{"compound": "fcc Ca", "space_group": "Fm-3m", "experimental value": "volume = 43.93 Å³/atom (298 K, diffraction)", "method": "DFT-PBEsol", "volume [Å³/atom]": 41}
{"compound": "BVO", "space_group": "P4/nbm", "system": "+0.8% [100] uniaxial strain", "experimental value": "unstrained BiVO4 (Pbcn): volume = 13.51 Å³/atom (diffraction)", "method": "DFT-PBEsol", "volume [Å³/atom]": 13}
{"compound": "Bi5Sb3", "space_group": "R3m", "method": "PET-OMAD-S (machine-learned potential)", "volume [Å³/atom]": 33}
{"compound": "Ga3B3N5As", "space_group": "P3m1", "method": "rev-vdW-DF2", "volume [Å³/atom]": 10}